First-principles data

- 4H-ZnSe: SevenNet-l3i5 (machine-learned potential) average volume per atom 23.7 Å^3/atom [observed: ZnSe (F-43m): volume = 22.76 Å³/atom (diffraction)]
- MnVO3F2 [P21/m]: PBE+U E_f -2.42 eV atom⁻¹
- Pb3HfTi2O9 [P4mm]: PBEsol D_calc 8.836 g/cm3, mean nearest-neighbour distance 2.046 Å, unit-cell parameter a 3.962 Å
- Al4 Ga1 P5 [Imm2, No. 44], +0.5% strain applied along the [010] axis: PBE+D3(BJ) (remark: doubtful) effective mass of electrons 0.34 m_e
- MnCuF4 [Cmmm], on the lattice of MnFeF4: PBEsol electronic density of states near the Fermi level (within about 0.2 eV) 0.444 states/eV per atom, spin polarisation near the Fermi level 100 %, highest spin magnetic moment among all atomic sites 4.175 μB
- Bi3 Ge1 S7 Sc1 [P3m1, No. 156]: r²SCAN+rVV10 effective mass of electrons 0.25 m_e
- Au1 Cu3 Sn4 [Pmma, No. 51], biaxial ε_∥ = -2%, (001) plane: PET-MAD-S 1.6 (machine-learned potential) average volume per atom 19.6 Å^3/atom
- Mg1 O6 Sn5 [P4mm, No. 99], (001) plane strained biaxially by +2.25%, remaining dimensions unchanged: HSE06@PBE calculated band gap 1.36 eV
- S1 Se1 Te2 Zn4 [P3m1, No. 156]: r2SCAN average volume per atom 24.8 Å^3/atom
- Co1 Cu1 N4 Sr4 [C2/m, No. 12], (001) plane strained biaxially by +1%, remaining dimensions unchanged: r2SCAN energy relative to the unstrained structure 1.853 meV atom⁻¹, mean in-plane stress (negative in compression) 1.788 GPa
- C4 Nb1 Ta3 [P-6m2, No. 187]: LAK (remark: doubtful) electronic density of states near the Fermi level (within about 0.2 eV) 0.447 states/eV per atom
- Cd1 Pb2 Se3 [Immm, No. 71]: LDA (remark: doubtful: it includes the strain energy of another functional's geometry) E_f -0.45 eV atom⁻¹
- Ag2 In1 Sn1 [Cmmm, No. 65]: PET-MAD-S 1.6 (machine-learned potential) lowest q = 0 optical phonon frequency ν_opt (minus sign if imaginary) 43.42 cm⁻¹
- H4 K2 Na2 S3 Se1 [Cm, No. 8], +2.25% [100]/[010] shear strain: HSE03 calculated smallest valence-to-conduction band gap at the same k-point 3.721 eV
- Rb2PdI6 [Fm-3m]: PBEsol unit-cell parameter a 11.04 Å, D_calc 5.124 g/cm3, mean nearest-neighbour distance 2.952 Å, shortest Rb–X distance (X in the first shell) 3.905 Å, largest Rb–ligand distance in the first coordination shell 3.905 Å [observed: a = 11.185 Å (experimental value quoted from Schüpp et al.)]
- Mo1 N2 Ti1 [P3m1, No. 156]: PET-OMat-S (machine-learned potential) compression modulus 305 GPa